Calculated properties

| crystal | symmetry | functional | elastic stiffness c44 [GPa] | isotropic Poisson ratio (VRH) | polycrystalline longitudinal sound velocity [km/s] | transverse acoustic velocity vT in polycrystalline form [km/s] | Debye temperature from elastic wave velocities [K] | experiment |
|---|---|---|---|---|---|---|---|---|
| Sr4SnTe5 | No. 139 | MACE-MPA-0 (machine-learned potential) | 13.55 | 0.257 | 3.600 | 2.058 | 204.3 | - |
| anatase TiO2 | No. 141 | r2SCAN meta-GGA | 51.43 | 0.355 | 8.534 | 4.050 | 601.7 | TiO2 (P42/mnm): transverse speed of sound = 5.14 km/s (Voigt-Reuss-Hill average of measured elastic constants); TiO2 (rutile, P42/mnm): Poisson's ratio = 0.28, longitudinal speed of sound = 9.15 km/s (polycrystal), Debye temperature = 780 K (low-temperature limit) |